Calculated properties

ordered Si0.5Ge0.5(10-10) (space group No. 166), 3.4 Å film, hydrogen-capped; GGA-PBE; electron affinity 2.98 eV
cubic KBH4(110) (space group No. 216), 9.5 Å film; HSE06+D3(BJ); electron affinity 1.02 eV
corundum-type In2O3(0001) (space group No. 167), 9.8 Å film; PBE+D3; electron affinity 5.08 eV [experiment: In2O3 (Ia-3): electron affinity = 4.5 eV]
rock-salt PbTe(110), 11.4 Å film; revPBE; electron affinity 4.17 eV [experiment: PbTe (Fm-3m): electron affinity = 4.7 eV]
InI (space group Cmcm), (001) surface, 7.0 Å film; GGA-PBE; electron affinity 3.35 eV
Cr2I5Cl, sheet; revPBE (remark: doubtful); electron affinity 4.63 eV
YKF4(11-20) (space group No. 166), 4.0 Å film; LDA; electron affinity 0.87 eV
rutile SnO2 (space group P42/mnm), (100) surface, 12.1 Å film; r²SCAN; electron affinity 6.35 eV [experiment: SnO2 (P42/mnm): electron affinity = 4.5 eV]
ordered Sn0.5Ge0.5O2(010) (space group No. 65), 13.3 Å film; GGA-PBE; electron affinity 6.57 eV
α-quartz SiO2(0001), 7.4 Å film; HSE06@PBE; electron affinity 4.42 eV [experiment: SiO2 (amorphous): electron affinity = 0.9 eV (300 K, approximate)]
ordered In0.5Ga0.5Sb0.5As0.5(11-20) (space group No. 156), 8.6 Å film; LDA; electron affinity 4.03 eV
AuLuGe(11-20) (space group No. 186), 8.7 Å film; GGA-PBE; electron affinity 3.68 eV
BiNaS2(100) (space group No. 43), 10.2 Å film; GGA-PBE; electron affinity 3.87 eV
GeSSe (space group No. 156), 2D sheet, 1 layer; LDA (remark: doubtful); electron affinity 5.95 eV
ordered InSe0.5S0.5(100) (space group No. 31), 8.2 Å film; SCAN; electron affinity 4.43 eV
wurtzite ZnSe(11-20) (space group No. 186), 4.0 Å film; LDA; electron affinity 3.17 eV [experiment: ZnSe (F-43m): electron affinity = 4.09 eV (300 K)]
α-PbO (space group P4/nmm), sheet, 2 layers; RPBE; electron affinity 1.93 eV
NbAlO4(100) (space group No. 4), 9.7 Å film; r²SCAN; electron affinity 4.78 eV
trigonal Te (space group P3121), (0001) surface, 11.9 Å film; LDA; electron affinity 5.17 eV [experiment: Te (P3121): electron affinity = 4.44 eV (298 K)]
2H-SnS2 (space group No. 164), 2D sheet, 2 layers; PBE+D3(BJ); electron affinity 5.23 eV [experiment: SnS2 (P-3m1): electron affinity = 4.16 eV (single crystal, 300 K, slight surface contamination, possible band bending, XPS and IPES)]
AlSb(110), 6.6 Å film; r²SCAN; electron affinity 4.87 eV [experiment: electron affinity = 3.6 eV ((110) face, photoelectric threshold minus the band gap)]
CrTaO4 (space group Cmmm), (010) surface, 6.6 Å film; GGA-PBE; electron affinity 4.36 eV
Li2O(110) (space group No. 225), 11.5 Å film; GGA-PBE; electron affinity 1.44 eV
ordered In0.4Al0.6P0.2As0.8(010) (space group No. 44), 8.2 Å film; GGA-PBEsol; electron affinity 4.22 eV
ordered Sb2Se1.5Te1.5 (space group No. 8), 2D sheet, 1 layer; PBE+D3(BJ) (remark: doubtful); electron affinity 4.25 eV
AlN, (001)-oriented film, about 8 Å thick, with In for the outermost Al; HSE06@PBE; electron affinity 1.52 eV
SnAg2BaSe4(010) (space group No. 23), 7.7 Å film; HSE06@PBE; electron affinity 3.90 eV
gamma-InSe (space group R3m), sheet, 3 layers; vdW-DF-cx; electron affinity 4.72 eV [experiment: InSe (layered, R3m): electron affinity = 4.45 eV (few layers)]
Ge2Sc2Se5 (space group No. 164), 2D sheet, 2 layers; HSE; electron affinity 4.72 eV
Pb6SeTe5 (space group P-3m1), (10-10) surface, 3.9 Å film; r²SCAN; electron affinity 3.93 eV
ZrSiC2 (space group P3m1), (11-20) surface, 8.2 Å film; GGA-PBEsol (remark: doubtful: the cells may differ in a second way, such as a distortion that only some of them made, so their differences needn't come from the stated change); electron affinity 3.17 eV
CrTiO4(100) (space group No. 31), 7.3 Å film; WC; electron affinity 5.25 eV